cubic tin monophosphide; isotropic Eliashberg theory in r2SCAN; superconducting temperature by isotropic Eliashberg theory in r2SCAN: 2.5 K [measured: superconducting temperature 2.8 K]